Computed values

r2SCAN run on Hf7N8 (212) [P-1] (remark: on (212), with the saddle 0.85 eV below the gas) finished: E_a(H2O(g) dissociative adsorption, r2SCAN) = 0.00 eV
r2SCAN run on KSbTe2 (01-12) [R-3m] finished: surface formation energy = 0.2 J m-2
the study of adsorption in HSE06 (starting from r2SCAN+rVV10's structures) run on MnPd5S (001) [P4/mmm] finished: ΔE_ads(CO) at the HSE06 level = -1.40 eV
r2SCAN run on alpha-CdCrO4 finished: average volume per atom = 14 Å^3/atom; vs measured: volume 14.29 Å³/atom (diffraction)